{"formula": "TiHf2S6", "case": "nanosheet", "xc": "PBEsol", "electron affinity χ [eV]": 5.59}
{"formula": "Sb2SSeI2", "case": "nanosheet, -3% biaxial strain in its plane", "xc": "PBEsol+D3(BJ)", "electron affinity χ [eV]": 4.11}
{"formula": "NbCrS4", "case": "nanosheet, on the lattice of CrNbSe4", "xc": "PBE", "mean nearest-neighbour distance [Å]": 2.423, "thickness between the outermost atoms [Å]": 2.877, "average distance from the S site to its 3 nearest neighbors [Å]": 2.446}
{"formula": "AlZnC", "sg": "F-43m", "xc": "PBEsol", "V/N [Å^3/atom]": 12.0}
{"formula": "Pb3Ge3WO12", "sg": "R3", "case": "-2% biaxial strain in the (0001) plane", "xc": "PBE0@PBE", "theoretical energy gap [eV]": 5.52}
{"formula": "PdCoRu2", "sg": "P4/mmm", "xc": "PW91", "density of states within about 0.2 eV of the Fermi energy [states/eV per atom]": 1.369, "mean magnitude of the group velocity on the Fermi surface [10⁵ m/s]": 3.277, "near-E_F spin polarization [%]": -6.35, "max. atomic spin moment m_s [Bohr magnetons]": 1.163}
{"formula": "Mn2K2RbF7", "sg": "I4/mmm", "case": "+1.5% biaxial strain in the (001) plane", "xc": "r²SCAN", "remark": "not the ground state", "net magnetic moment μ [μB per atom]": 0.83}
{"formula": "MnPdK3O4", "sg": "Cmcm", "xc": "r²SCAN", "max. atomic spin moment m_s [Bohr magnetons]": 3.600}
{"formula": "Ga4PtEu", "sg": "P21/m", "xc": "PBE+U", "cell parameter a [Å]": 4.382, "b-axis length [Å]": 6.707, "c-axis lattice parameter [Å]": 8.347, "lattice parameter β (conventional cell) [°]": 105.0}
{"formula": "GeSiO4", "sg": "I41md", "case": "+0.5% uniaxial strain along [110]", "xc": "MACE-MPA-0 (machine-learned potential)", "V/N [Å^3/atom]": 8.9}
{"formula": "Ir2Th", "sg": "Fd-3m", "xc": "SevenNet-0 (machine-learned potential)", "V/N [Å^3/atom]": 19.1, "expt.": "volume 18.60 Å³/atom (diffraction)"}
{"formula": "HfTiCN", "sg": "Cm", "xc": "PBEsol", "V/N [Å^3/atom]": 10.8}
{"formula": "SnMgAs2", "sg": "I-42d", "case": "on the lattice of MgGeAs2", "xc": "PBEsol", "bulk modulus B_0 [GPa]": 79}
{"formula": "CuAu-ordered In0.5Ga0.5Sb", "xc": "PBE", "wavenumber of the lowest-lying optical phonon at the Brillouin zone centre (negative if imaginary) [cm^-1]": 43.24}
{"formula": "Mg2GeSiO6", "sg": "R3", "xc": "rigid-ion Morse (force field)", "arithmetic mean of the Voigt and Reuss shear moduli [GPa]": 88.38, "E_Hill [GPa]": 230.2, "elastic tensor component C11 [GPa]": 382.4, "elastic tensor component C12 [GPa]": 158.6, "elastic tensor component C13 [GPa]": 88.77, "elastic tensor component C33 [GPa]": 327.3}
{"formula": "SnInAg", "sg": "Cm", "case": "+2% biaxial strain in the (010) plane", "xc": "r²SCAN", "density of states within about 0.2 eV of the Fermi energy [states/eV per atom]": 0.427}
{"formula": "TaScN2", "sg": "P63/mmc", "xc": "PET-OMat-S (machine-learned potential)", "V/N [Å^3/atom]": 10.9}
{"formula": "W2NbTaS8", "sg": "P1", "xc": "r²SCAN", "remark": "doubtful: the average over energy may be far from the value at the Fermi level itself, and can even change the other way", "density of states within about 0.4 eV of the Fermi energy [states/eV per atom]": 0.373}
{"formula": "ordered Sn0.125Si0.875C", "sg": "R3m", "case": "+6.75% shear strain between [11-20] and [1-100]", "xc": "PBEsol", "mean nearest-neighbour distance [Å]": 1.889, "shortest Si–X distance (X in the first shell) [Å]": 1.844, "largest Si–ligand distance in the first coordination shell [Å]": 1.952}
{"formula": "ZrSi3O8", "sg": "P3", "case": "+1.6% uniaxial strain along [0001]", "xc": "RPBE", "theoretical minimum direct energy gap [eV]": 5.123}
{"formula": "AgZnNiPd", "sg": "Cm", "xc": "LDA", "theoretical energy gap [eV]": 0.00}
{"formula": "Ag3Li3F5Br", "sg": "P3m1", "xc": "PBEsol", "density of states within about 0.4 eV of the Fermi energy [states/eV per atom]": 0.083}
{"formula": "SnZrBa2O6", "sg": "P4/mmm", "case": "+2.4% biaxial strain in the (110) plane", "xc": "PBEsol", "wavenumber of the lowest-lying optical phonon at the Brillouin zone centre (negative if imaginary) [cm^-1]": 64.12, "orientationally averaged electronic relative permittivity ε_r,∞": 4.739, "n_avg (long-wavelength limit, mean over directions)": 2.177}
{"formula": "ZnMg2O3", "sg": "P-3m1", "case": "-2.4% uniaxial strain along [0001]", "xc": "rigid-ion Morse (force field)", "V/N [Å^3/atom]": 9.3}
{"formula": "ZnCdSeS", "sg": "Pmm2", "case": "-2% biaxial strain in the (001) plane", "xc": "Stillinger-Weber (force field)", "strain energy E_s [meV/atom]": 6.516, "average in-plane normal stress (+ tensile, − compressive) [GPa]": -2.205}
{"formula": "CoPdOSe", "sg": "R3m", "case": "+0.75% uniaxial strain along [0001]", "xc": "r²SCAN", "density of states within about 0.2 eV of the Fermi energy [states/eV per atom]": 0.475, "mean magnitude of the group velocity on the Fermi surface [10⁵ m/s]": 2.728}
{"formula": "ordered AlAs0.875Sb0.125", "sg": "Pm", "case": "-2.4% uniaxial strain along [010]", "xc": "LDA", "average electron effective mass [m0]": 0.29}
{"formula": "Al2CoTi", "sg": "Fm-3m", "case": "on the lattice of FeCoAl2", "xc": "PBEsol", "net magnetic moment μ [μB per atom]": 0.32}
{"formula": "MnBr2", "sg": "P-3m1", "xc": "rev-vdW-DF2", "remark": "not the ground state", "density [g/cm^3]": 4.505, "mean nearest-neighbour distance [Å]": 2.683, "cell parameter a [Å]": 3.835, "c-axis lattice parameter [Å]": 6.216, "average distance from the Mn site to its 6 nearest neighbors [Å]": 2.683, "expt.": "density 4.39 g/cm³ (hexagonal), a = 3.869 Å (CdI2 type)"}
{"formula": "LiOH", "sg": "R3m", "xc": "r²SCAN", "wavenumber of the lowest-lying optical phonon at the Brillouin zone centre (negative if imaginary) [cm^-1]": 365.6, "orientationally averaged electronic relative permittivity ε_r,∞": 2.408}
{"formula": "MoTaSSe3", "sg": "P3m1", "xc": "MACE-MPA-0 (machine-learned potential)", "remark": "doubtful: it includes the strain energy of another functional's geometry", "heat of formation [eV/atom]": -0.76}
{"formula": "ZrHfPb2O6", "sg": "P4/mmm", "case": "on the lattice of Pb2HfTiO6", "xc": "HSE06", "theoretical minimum direct energy gap [eV]": 3.391}